At the r2SCAN+D3 level, the calcium aluminum oxide Ca12Al14O33 [No. 82] shows a lattice constant a of 11.964 Å and a lattice constant c of 11.867 Å.
Measurements on CeOs4P12 (Im-3) find a = 8.063 Å (filled skutterudite, LaFe4P12 type). At the PBE level, the cerium osmium phosphide CeOs4P12 [No. 204] shows a lattice constant a of 8.119 Å.
Measurements on CsPbI3 (Pnma) find a = 10.455, b = 4.801, c = 17.773 Å (powder X-ray diffraction, on the paper's own axes). According to LAK, yellow-phase CsPbI3 has a lattice constant a of 10.679 Å, a lattice constant b of 4.941 Å and a lattice constant c of 18.074 Å.
Measurements on Ag2MoO4 (Fd-3m) find a = 9.279 Å (cubic). At the r2SCAN level, spinel Ag2MoO4 shows a lattice constant a of 9.298 Å.
Experiment gives ScCu (Pm-3m) a = 3.257 Å (experimental lattice constant quoted from earlier work). According to r2SCAN, B2 ScCu has a lattice constant a of 3.237 Å.
In the lab, Ca2ZnSi2O7 (P-421m) shows a = 7.87, c = 5.01 Å (melilite, 298 K, X-ray diffraction). At the HSE06 level, Ca2ZnSi2O7 [P-421m] shows a lattice constant a of 7.834 Å and a lattice constant c of 5.011 Å.
As measured, BaTe (Fm-3m) has a = 6.99 Å (rock-salt, 298 K). According to PBE, rock-salt BaTe [No. 225] has a lattice constant a of 7.065 Å.
As measured, Li2S (Fm-3m) has a = 5.708 Å (antifluorite). At the optB88-vdW level, antifluorite Li2S [No. 225] shows a lattice constant a of 5.686 Å.
In experiments on Cu3Au (Pm-3m), a = 3.74 Å (diffraction). At the r2SCAN+D3 level, L12 Cu3Au [Pm-3m] shows a lattice constant a of 3.707 Å.
In the lab, CsNO3 (P31) shows a = 10.902, c = 7.74 Å (diffraction). At the revTPSS level, CsNO3 [P31] shows a lattice constant a of 11.102 Å and a lattice constant c of 7.846 Å.
As measured, Ba2GdInTe5 (Cmc21) has a = 4.501 Å (153 K, X-ray diffraction, on the paper's own axes). At the revPBE level, the barium gadolinium indium telluride Ba2GdInTe5 [No. 36] shows a lattice constant a of 4.637 Å, a lattice constant b of 20.969 Å and a lattice constant c of 14.469 Å.
Measurements on EuZn2P2 (P-3m1) find a = 4.087, c = 7.008 Å (trigonal CaAl2Si2-type, 300 K, powder XRD Rietveld refinement). According to vdW-DF2, the europium zinc phosphide EuZn2P2 [No. 164] has a lattice constant a of 4.232 Å and a lattice constant c of 7.061 Å.
In the lab, Zn3P2S8 (P-4n2) shows a = 7.823, c = 9.053 Å (diffraction). At the RPBE level, Zn3P2S8 [No. 118] shows a lattice constant a of 8.104 Å and a lattice constant c of 9.297 Å.
When KHF2 (I4/mcm) is measured, a = 5.681, c = 6.824 Å (tetragonal). According to HSE06+D3, α-KHF2 [I4/mcm] has a lattice constant a of 5.609 Å and a lattice constant c of 6.707 Å.
As measured, ZrS2 (P-3m1) has a = 3.662, c = 5.813 Å (octahedral coordination). According to optB86b-vdW, 1T-ZrS2 [P-3m1] has a lattice constant a of 3.653 Å and a lattice constant c of 5.829 Å.
At the vdW-DF-cx level, Rb2Zn3(SeO3)4 [No. 14] shows a lattice constant a of 14.237 Å, a lattice constant b of 6.981 Å, a lattice constant c of 14.687 Å and a cell angle β of 93.85 degrees.